Computed values

We ran DFT (PBE) on L12 Pt3Sn [Pm-3m] and found that its average volume per atom is 16.9 Å3/atom. When Pt3Sn (Pm-3m) is measured, the volume is 16.00 Å³/atom (diffraction).
When indium phosphide (InP) is calculated with WC, the electron effective mass is 0.03 m_0. In the lab, it shows an electron mass of 0.077 m_e (zincblende, 300 K).
We ran DFT (PBEsol) on In₄GaPAs₄ [R3m] (-1.2% uniaxial strain parallel to [0001]) and found that its lattice constant a is 4.230 Å, its cell parameter along the c axis is 51.08 Å, its ρ_calc is 5.411 g cm⁻³, its average nearest-neighbor distance ⟨dNN⟩ is 2.543 Å, its minimum first-shell distance around P is 2.351 Å and its distance from phosphorus to the furthest atom in its first coordination sphere is 2.566 Å.
We ran PBE+D2 on Al4N3As [Amm2] and found that its DOS within ~0.2 eV of EF is 0.096 states/eV per atom.
We ran HSE06 hybrid DFT on yttrium chromium oxide (YCrO₃) [R-3c] and found that its calculated band-gap energy is 4.52 eV.
When chromium titanium zirconium nitride (CrTiZrN₃) [Imm2] is calculated with SevenNet-0 (machine-learned potential), the shear modulus (VRH average) is 93.81 GPa, the aggregate Young's modulus Y (VRH) is 251.5 GPa, the Poisson's ratio (Voigt–Reuss–Hill average) is 0.341, the isotropic aggregate VP is 7.916 km/s, the shear sound speed (polycrystalline) is 3.892 km/s and the θD from elastic constants is 595.8 K.
When sodium tin oxide (Na₄SnO₄) [P-1] is calculated with DFT (PBEsol) (remark: doubtful), the direction-averaged hole mass mh (harmonic mean) is 7.686 m_0.
We ran DFT-LDA on lead cadmium iodide (PbCdI₄) [P3m1] and found that its electron effective mass is 0.49 m_0.
When Co₅Cu intermetallic [P-6m2] (+3% biaxial strain parallel to (0001), zero out-of-plane strain) is calculated with DFT (PBE), the calculated band-gap energy is 0.00 eV.
When beta-NaS (+1% biaxial strain parallel to (0001), zero out-of-plane strain) is calculated with GW (G0W0 from PBE), the calculated band-gap energy is 2.99 eV.
When hafnium titanium zirconium oxide (HfTiZr₂O₈) [I-42m] (+2.25% biaxial strain parallel to (001), zero out-of-plane strain) is calculated with GW (G0W0 from PBE), the calculated direct band gap is 5.200 eV.
When Cu₂In₂Se₃S [C2] (-0.8% uniaxial strain parallel to [010]) is calculated with DFT (PBE), the E_strain is 0.224 meV per atom.